Calculated properties

Compound & Symmetry & Theory & Result & experiment \\
\hline
CrN & Cmcm, no. 63 & r2SCAN shifted to the HSE06 gap & refractive index n (λ → ∞) 3.59; high-frequency dielectric constant 12.9; index of refraction at 589 nm 4.22; Δn(λ → ∞) 0.647; optical anisotropy Δn (589 nm) 1.124; threshold energy for direct absorption of 1 per micrometer 2.52 eV & CrN (Fm-3m): refractive index 1.292 (film, at 193 nm), electronic permittivity 15 (film, 300 K, far-infrared ellipsometry) \\
AuPd$_{2}$Br$_{6}$ & C2/m, no. 12 & r2SCAN+rVV10 shifted to the HSE06 gap & refractive index n (λ → ∞) 2.61; high-frequency dielectric constant 6.79; index of refraction at 589 nm 2.79; Δn(λ → ∞) 0.488; optical anisotropy Δn (589 nm) 0.788; threshold energy for direct absorption of 1 per micrometer 1.23 eV & - \\
C$_{17}$H$_{14}$CuN$_{3}$S & P$\bar{1}$, no. 2 & r2SCAN+rVV10 shifted to the HSE06 gap & refractive index n (λ → ∞) 1.94; high-frequency dielectric constant 3.76; index of refraction at 589 nm 2.13; Δn(λ → ∞) 0.386; optical anisotropy Δn (589 nm) 0.565; threshold energy for direct absorption of 1 per micrometer 2.16 eV & - \\
BeZnTe$_{2}$ & I$\bar{4}$2d, no. 122 & r2SCAN+rVV10 shifted to the HSE06 gap & refractive index n (λ → ∞) 2.68; high-frequency dielectric constant 7.19; index of refraction at 589 nm 2.87; Δn(λ → ∞) 0.027; optical anisotropy Δn (589 nm) 0.034; V$_{d}$ 12 & - \\
Cs3KI4 & Cmmm & r2SCAN shifted to the HSE06 gap+SOC & refractive index n (λ → ∞) 1.71; high-frequency dielectric constant 2.91; index of refraction at 589 nm 1.74; Δn(λ → ∞) 0.002; optical anisotropy Δn (589 nm) 0.002; V$_{d}$ 26 & - \\
CsPuSnF6 & P1 & r2SCAN shifted to the HSE06 gap & refractive index n (λ → ∞) 1.56; high-frequency dielectric constant 2.43; index of refraction at 589 nm 1.57; Δn(λ → ∞) 0.030; optical anisotropy Δn (589 nm) 0.030; V$_{d}$ 54 & - \\
BaMgB₂O₅ & C2, monoclinic & r2SCAN shifted to the HSE06 gap & refractive index n (λ → ∞) 1.63; high-frequency dielectric constant 2.66; index of refraction at 589 nm 1.64; Δn(λ → ∞) 0.065; optical anisotropy Δn (589 nm) 0.068; V$_{d}$ 66 & - \\
LiTiCoSi & F-43m & r2SCAN shifted to the HSE06 gap & refractive index n (λ → ∞) 4.13; high-frequency dielectric constant 17.1; index of refraction at 589 nm 5.34; threshold energy for direct absorption of 1 per micrometer 2.42 eV; theoretical excess of the optical onset over the energy gap 0.43 eV; threshold energy for direct absorption of 10 per micrometer 2.47 eV & - \\
Al$_{3}$Si$_{2}$O$_{10}$H$_{3}$ & P$\bar{1}$, no. 2 & r2SCAN shifted to the HSE06 gap & refractive index n (λ → ∞) 1.64; high-frequency dielectric constant 2.68; index of refraction at 589 nm 1.65; Δn(λ → ∞) 0.034; optical anisotropy Δn (589 nm) 0.034; V$_{d}$ 93 & - \\
AgBaI$_{3}$ & C2/m, no. 12 & r2SCAN+rVV10 shifted to the HSE06 gap & refractive index n (λ → ∞) 2.06; high-frequency dielectric constant 4.26; index of refraction at 589 nm 2.14; Δn(λ → ∞) 0.048; optical anisotropy Δn (589 nm) 0.058; V$_{d}$ 19 & - \\
FeBa$_{3}$N$_{3}$ & P6$_{3}$/m, no. 176 & r2SCAN shifted to the HSE06 gap & refractive index n (λ → ∞) 3.65; high-frequency dielectric constant 13.3; index of refraction at 589 nm 2.30; Δn(λ → ∞) 0.743; optical anisotropy Δn (589 nm) 0.165; threshold energy for direct absorption of 1 per micrometer 0.46 eV & - \\
SnIn$_{2}$S$_{4}$ & Cmcm, no. 63 & r2SCAN shifted to the HSE06 gap & refractive index n (λ → ∞) 3.22; high-frequency dielectric constant 10.4; index of refraction at 589 nm 3.88; Δn(λ → ∞) 0.037; optical anisotropy Δn (589 nm) 0.846; threshold energy for direct absorption of 1 per micrometer 1.60 eV & - \\